DFT results

| crystal | symmetry | case | method | remark | result | measured |
|---|---|---|---|---|---|---|
| ordered MnSe0.75Te0.25 | Pmm2, No. 25 | [100] axis strained by -3.6%, remaining dimensions unchanged | DFT (LDA) | - | theoretical band gap Eg 0.0 eV | - |
| w-BN | - | uniaxial strain ε = +3% along [11-20] | DFT-PBEsol | - | ε(0) 7 | unstrained BN (cubic): static permittivity = 7.1 (polycrystal, 298 K, hot-pressed compact of crystallites, infrared reflectivity oscillator analysis) |
| Ca3VSe4 | Pm-3m, No. 221 | - | hybrid DFT (HSE06) | - | largest atomic spin magnetic moment 2.694 μ_B | - |
| beta-Co | - | - | DFT (LDA) | doubtful | density of states within about 0.4 eV of the Fermi energy 2.085 states/eV per atom; arithmetic mean of the Voigt and Reuss shear moduli 194.2 GPa; polycrystalline Young's modulus (Hill) 484.9 GPa; elastic tensor component C11 633.8 GPa; elastic tensor component C12 105.1 GPa; elastic tensor component C13 231.2 GPa | Young's modulus = 199.7 GPa (β (fcc), 298 K), C11 = 225 GPa (298 K), C12 = 160 GPa (298 K); Co (ε, hexagonal, P63/mmc): shear modulus = 76 GPa |
| Sb2Te3 | - | sheet | DFT-PBEsol | - | electron effective mass m* 0.09 m0 | - |
| rutile VO2 | - | relaxed from P21/c | MS2 | doubtful: it includes the strain energy of another functional's geometry | E_f -2.6 eV/atom | formation enthalpy = -713 kJ/mol (tetragonal) |
| Fe3Co2Pt | P2/m, No. 10 | (001) in-plane biaxial strain of +1.5% | DFT-PBE | - | theoretical band gap Eg 0.0 eV | - |
| AlB3N2P2 | Pmm2, No. 25 | - | DFT (LDA) | doubtful | density of states within about 0.2 eV of the Fermi energy 0.108 states/eV per atom | - |
| Ga3AlP4 | Amm2 | +1.5% biaxial strain in the (001) plane | GFN1-xTB (tight binding) | - | elastic strain energy 3.146 meV/atom; average of the two in-plane principal stresses (tension taken as positive) 1.502 GPa | - |
| CdCl2-type CdBr2 | R-3m | - | LDA (VWN) | - | theoretical smallest direct gap 2.617 eV | band gap = 4.5 eV |
| SnHfSiO6 | P2 | -1.5% uniaxial strain along [010] | DFT (LDA) | - | theoretical smallest direct gap 3.476 eV | - |
| zincblende AlP | F-43m, No. 216 | uniaxial strain ε = +0.8% along [110] | DFT-PBEsol | - | lowest optical phonon frequency at Γ (imaginary shown as negative) 432.2 cm-1; mean electronic dielectric constant ε∞ 8.343; directionally averaged long-wavelength refractive index 2.888 | unstrained AlP (F-43m): refractive index = 3.027 (at 506 nm, at the band gap energy); unstrained AlP (cubic, F-43m): electronic permittivity = 7.4 |
| SnSi2C3 | I-4m2, No. 119 | (001) in-plane biaxial strain of +2.4% | revPBE | - | orientationally averaged effective hole mass (harmonic average) 0.435 m0 | - |
| ordered Ta0.5Nb0.5N | P3m1, No. 156 | - | MACE-MPA-0 (machine-learned potential) | - | E_f -0.8 eV/atom | - |
| GdScO3 | P3m1, No. 156 | - | MACE-MPA-0+D3(BJ) (machine-learned potential) | without LO-TO splitting | highest Γ-point phonon frequency 541 cm-1 | GdScO3 (Pnma): highest zone-centre phonon = 669 cm⁻¹ (single crystal, polarized Raman scattering at room temperature) |
| ordered In0.625Ga0.125Al0.25N | Cm, No. 8 | (001) in-plane biaxial strain of -1.2% | DFT-PBEsol | - | orientationally averaged effective hole mass (harmonic average) 0.273 m0; elastic strain energy 3.347 meV/atom; average of the two in-plane principal stresses (tension taken as positive) -3.192 GPa | - |
| MgAg2 | Cmcm | - | PW91 | - | density of states within about 0.2 eV of the Fermi energy 0.324 states/eV per atom | - |
| ordered InGa0.5Al0.5Se3 | R3, No. 146 | uniaxial strain ε = +0.75% along [0001] | SevenNet-l3i5 (machine-learned potential) | - | V/N 24 Å³ per atom | - |
| InGa2N3 | Imm2, No. 44 | - | rev-vdW-DF2 | - | V/N 13 Å³ per atom | - |
| ordered Ga0.5Al0.5As | Cm, No. 8 | - | DFT (LDA) | - | V/N 22 Å³ per atom | - |
| alpha-PbO2-type SnO2 | Pbcn | - | DFT-PBEsol | without LO-TO splitting | highest Γ-point phonon frequency 713 cm-1 | SnO2 (P42/mnm): highest zone-centre phonon = 781 cm⁻¹ (Raman) |
| ordered SnSe1.5S0.5 | - | sheet | DFT (LDA) | - | theoretical band gap Eg 0.7 eV | - |
| Mg3Y2As4 | P-43m, No. 215 | (001) in-plane biaxial strain of +1.5% | DFT-PBE | - | V/N 30 Å³ per atom | - |
| wurtzite Si0.5Ge0.5 | - | uniaxial strain ε = -1% along [1-100] | DFT (r2SCAN) | without LO-TO splitting | highest Γ-point phonon frequency 417 cm-1 | Si0.5Ge0.5 (diamond-type random alloy, Fd-3m): highest zone-centre phonon = 490 cm⁻¹ (film, 300 K, Raman scattering) |
| zincblende InP | - | - | PBE+D3 | - | theoretical smallest direct gap 0.631 eV | band gap = 1.35 eV (sphalerite, at Γ) |
| PbFCl-type BaFCl | - | at a pressure of 4.5 GPa | DFT (r2SCAN) | - | V/N 22 Å³ per atom | BaFCl (P4/nmm) at ambient pressure: volume = 23.25 Å³/atom (diffraction) |
| diamond-cubic Ge | Fd-3m | - | GFN1-xTB (tight binding) | - | V/N 24 Å³ per atom | volume = 22.63 Å³/atom (298 K, diffraction) |
| Sr3Ti2HfO9 | P4/mmm, No. 123 | - | DFT-PBE | - | V/N 13 Å³ per atom | - |
| t-HfO2 | - | - | DFT-PBE | - | E_f -3.4 eV/atom | HfO2 (monoclinic, P21/c): formation enthalpy = -1144.7 kJ/mol, or -3.9547 eV/atom (298 K) |
| Ca2FeO3Cl | - | sheet, ε_biax = +2% in plane | PW91 | - | WF 4.7 eV | - |
| Sn7Si5 | P3m1, No. 156 | (0001) in-plane biaxial strain of -1% | GFN1-xTB (tight binding) | - | elastic strain energy 1.584 meV/atom; average of the two in-plane principal stresses (tension taken as positive) -0.764 GPa | - |
| Mn6AgZnN2 | P4/mmm, No. 123 | - | SevenNet-0 (machine-learned potential) | - | elastic tensor component C44 31.54 GPa | - |